Simulation summary

1. mercuric sulfate (HgSO$_4$) (Pmn2$_1$), (100) surface plane, 6.6 Å thin film: DFT (LDA) surface energy σ 0.5 J m⁻²
2. PdAu$_2$Cu$_5$ (P4/mmm), $\mathrm{Hg_{Au}}$ center (next to 12 Cu), doped with 12.5% mercury: DFT-PBE near-Fermi-level density of states (DOS, window half-width ≈ 0.4 eV) 0.292 states/eV per atom
3. Sr$_2$CoH$_6$ (Fm$\bar{3}$m): DFT-PBE unit-cell edge length a 7.442 Å, crystallographic density D$_x$ 3.872 g/cm^3, nearest-neighbor distance averaged over all atoms 1.837 Å, minimum interatomic distance 1.606 Å
4. MnCo (P-6m2): DFT-PBEsol unit-cell edge length a 2.437 Å, c 3.899 Å, crystallographic density D$_x$ 9.428 g/cm^3, nearest-neighbor distance averaged over all atoms 2.404 Å, minimum interatomic distance 2.404 Å
5. InAl$_2$N$_3$ (P3m1), $\mathrm{Cd_{Al}}$ center (site 2 of 4), substitution level 1/12: AM05 total spin moment m$_s$ of the cell 0.932 μB, largest single-site spin moment (m$_{max}$) 0.283 μB
6. wurtzite zinc sulfide, (10$\bar{1}$0) surface plane, 9.7 Å thin film: DFT (LDA) CBM depth below vacuum 3.8 eV [observed: ZnS (cubic, F-43m): electron affinity = 3.9 eV (298 K)]
7. CoIrSi$_4$ (P4/mmm), (101) surface plane, 9.6 Å thin film: DFT-PBE surface energy σ 1.2 J m⁻²
8. wurtzite indium arsenide: DFT (LDA) volume per atom 28 Å3/atom [observed: InAs (F-43m): volume = 27.79 Å³/atom (diffraction)]
9. HfZr$_2$N$_3$ (I4/mmm): DFT-PBE unit-cell edge length a 3.237 Å, c 13.74 Å
10. ordered Sn$_{0.25}$Si$_{0.25}$Ge$_{0.5}$ (R3m), $\mathrm{In_{Si}}$ center, substitution level 1/7: DFT (LDA) substitution energy E$_{sub}$ 0.1 eV
11. ordered Sn$_{0.8}$Ge$_{0.2}$S$_{0.6}$Te$_{0.4}$ (R3m): DFT-PBEsol (remark: without LO-TO splitting) maximum zone-center phonon frequency (no LO-TO splitting) 220 cm-1
12. YGaO$_3$ (R3c): DFT-PBE crystallographic density D$_x$ 5.849 g/cm^3, nearest-neighbor distance averaged over all atoms 2.021 Å, unit-cell edge length a 5.450 Å, c 13.68 Å, Y–neighbour distance averaged over the 6 closest atoms 2.313 Å, Ga–neighbour distance averaged over the 6 closest atoms 2.028 Å
13. PbSnI$_6$ (R3), 2D sheet, layer number N = 1: r²SCAN+D3(BJ) calculated energy band gap 1.1 eV
14. Li2ZnGe (F-43m), (110) surface, 6.5 Å film: DFT-PBE WF 3.9 eV
15. Cs$_2$PtC$_2$ (P$\bar{3}$m1), (11$\bar{2}$0) surface plane, 11.5 Å thin film: DFT-PBE surface energy σ 0.2 J m⁻²
16. zinc metasilicate (ZnSiO$_3$) (R32), $\mathrm{Al_{Si}}$ center, substitution level 1/8: DFT (LDA) (remark: doubtful) total spin moment m$_s$ of the cell 0.254 μB, largest single-site spin moment (m$_{max}$) 0.019 μB